Computed values

monoclinic AlGaNAs (Cc) by DFT-PBEsol (remark: doubtful) → average high-frequency dielectric constant 9.927, directionally averaged long-wavelength refractive index 3.151
monoclinic Na₂CuAg₃Cl₆ (sodium copper silver chloride) (C2), -3.6% biaxial strain in the (100) plane, other dimensions held by DFT-PBEsol (remark: doubtful) → average high-frequency dielectric constant 3.778, directionally averaged long-wavelength refractive index 1.944
tetragonal CsRbHgTe (cesium rubidium mercury telluride) (I4̄m2) by DFT-r2SCAN → average high-frequency dielectric constant 5.467, directionally averaged long-wavelength refractive index 2.338, n_e − n_o 0.000
ZnTiF6 (C2/m) by DFT-PBEsol → average high-frequency dielectric constant 2.571, directionally averaged long-wavelength refractive index 1.603, wavenumber of the lowest-lying optical phonon at the Brillouin zone centre (negative if imaginary) -27.57 cm-1
trigonal KPbTlBr₆ (potassium lead thallium bromide) (P312) by DFT-PBEsol → average high-frequency dielectric constant 3.867, directionally averaged long-wavelength refractive index 1.966
trigonal CsInW₂O₈ (cesium indium tungsten oxide) (P3̄m1), -3% biaxial strain in the (10-10) plane, other dimensions held by GAM → average high-frequency dielectric constant 2.847, directionally averaged long-wavelength refractive index 1.687
tetragonal BaCdBiF (barium cadmium bismuth fluoride) (P4/nmm) by AK13 (remark: doubtful) → average high-frequency dielectric constant 9.121, directionally averaged long-wavelength refractive index 3.020
tetragonal ordered Sr₀.₅Ca₀.₅O (P4̄m2) by DFT-PBEsol → average high-frequency dielectric constant 3.407, directionally averaged long-wavelength refractive index 1.846, n_e − n_o 0.004
orthorhombic ordered K₀.₂₅Na₀.₇₅CN (Fmm2) by DFT-PBEsol → average high-frequency dielectric constant 2.255, directionally averaged long-wavelength refractive index 1.502
Mg3Zn2Se2Te3 (R3m), +1% biaxial strain in the (10-10) plane by DFT-PBEsol (remark: doubtful) → average high-frequency dielectric constant 6.595, directionally averaged long-wavelength refractive index 2.568
NaAcTe2 (R-3m) by DFT-PBEsol → average high-frequency dielectric constant 6.887, directionally averaged long-wavelength refractive index 2.624, n_e − n_o -0.248
monoclinic TlCaSbBr₂Cl₄ (C2) by DFT-r2SCAN → average high-frequency dielectric constant 3.523, directionally averaged long-wavelength refractive index 1.877
monoclinic ordered MgAl₀.₅Ga₁.₅O₄ (Cm) by DFT-PBEsol → average high-frequency dielectric constant 3.964, directionally averaged long-wavelength refractive index 1.991
monoclinic CaZn₃W₄O₁₆ (calcium zinc tungsten oxide) (P2) by r2SCAN+D3(BJ)-ATM → average high-frequency dielectric constant 4.615, directionally averaged long-wavelength refractive index 2.148
orthorhombic ZnGa₂O₄ (zinc gallium oxide) (Imma) by EV93 → average high-frequency dielectric constant 4.091, directionally averaged long-wavelength refractive index 2.023; vs experiment: ZnGa2O4 (Fd-3m): electronic permittivity 3.78 (single crystal, infrared ellipsometry); ZnGa2O4 (spinel, Fd-3m): refractive index 1.948 (single crystal, at 600 nm, ellipsometry)
monoclinic ordered Zn₁.₅Cd₀.₅OS (C2), +3% biaxial strain in the (001) plane by r2SCAN+D4 (remark: doubtful) → average high-frequency dielectric constant 5.443, directionally averaged long-wavelength refractive index 2.333
tetragonal YSc₂InN₄ (yttrium scandium indium nitride) (P4̄2m) by DFT (LDA) → average high-frequency dielectric constant 6.838, directionally averaged long-wavelength refractive index 2.615, n_e − n_o 0.018
orthorhombic ordered Mg₀.₅Hg₀.₂₅Zn₀.₂₅Se (Pmm2) by r2SCAN+D3(BJ) → average high-frequency dielectric constant 5.932, directionally averaged long-wavelength refractive index 2.436
Sr2LiO2Br (R-3m) by SG4 → average high-frequency dielectric constant 3.341, directionally averaged long-wavelength refractive index 1.828, n_e − n_o -0.108
tetragonal ordered AgAl₀.₅Ga₀.₅S₂ (I4̄) by r2SCAN+D3(BJ)-ATM → average high-frequency dielectric constant 5.734, directionally averaged long-wavelength refractive index 2.394, n_e − n_o -0.071
rhombohedral TlGaCl₆ (thallium gallium chloride) (R3̄) by DFT-PBEsol (remark: doubtful) → average high-frequency dielectric constant 5.449, directionally averaged long-wavelength refractive index 2.334
trigonal CsInTe (cesium indium telluride) (P3m1) by AK13 → average high-frequency dielectric constant 5.370, directionally averaged long-wavelength refractive index 2.317
InGaSSe2 (Cc) by DFT-PBEsol (remark: doubtful) → average high-frequency dielectric constant 7.647, directionally averaged long-wavelength refractive index 2.765
elpasolite InNaCs₂Cl₆ by DFT-r2SCAN → average high-frequency dielectric constant 2.757, directionally averaged long-wavelength refractive index 1.661, n_e − n_o 0.000
KInSiGeO6 (C2) by r2SCAN+D3(BJ) → average high-frequency dielectric constant 3.088, directionally averaged long-wavelength refractive index 1.757
rhombohedral Li₂TiCl₆ (lithium titanium chloride) (R3̄) by SG4 → average high-frequency dielectric constant 3.693, directionally averaged long-wavelength refractive index 1.922, n_e − n_o -0.168
tetragonal BeCd₃Se₄ (beryllium cadmium selenide) (I4̄2m) by DFT-PBEsol (remark: doubtful) → average high-frequency dielectric constant 7.395, mean κ_lat (T = 300 K) 5.138 W m⁻¹ K⁻¹, lattice contribution to the thermal conductivity normal to the c axis at 300 K 5.327 W m⁻¹ K⁻¹, lattice thermal conductivity in the c direction at 300 K 4.760 W m⁻¹ K⁻¹, average lattice thermal conductivity of the isotopically pure crystal at 300 K 5.286 W m⁻¹ K⁻¹, directionally averaged long-wavelength refractive index 2.719
orthorhombic HgV₂O₆ (mercury vanadium oxide) (Amm2) by DFT-PBEsol (remark: doubtful) → average high-frequency dielectric constant 4.332, directionally averaged long-wavelength refractive index 2.081
AlN (F-43m) by N12 → average high-frequency dielectric constant 4.540, directionally averaged long-wavelength refractive index 2.131, n_e − n_o 0.000; vs experiment: electronic permittivity 4.2 (zinc blende); AlN (P63mc): refractive index 2.15 (infrared)
Al4NP2As (Pmm2) by DFT-PBEsol (remark: doubtful) → average high-frequency dielectric constant 9.219, directionally averaged long-wavelength refractive index 3.036
trigonal KRhTe₂ (potassium rhodium telluride) (P3̄m1) by r2SCAN+D3(BJ)-ATM (remark: doubtful) → average high-frequency dielectric constant 12.62, directionally averaged long-wavelength refractive index 3.553
orthorhombic GaLiSeS (I2₁2₁2₁), +1.5% biaxial strain in the (001) plane by HLE16 → average high-frequency dielectric constant 4.245, directionally averaged long-wavelength refractive index 2.060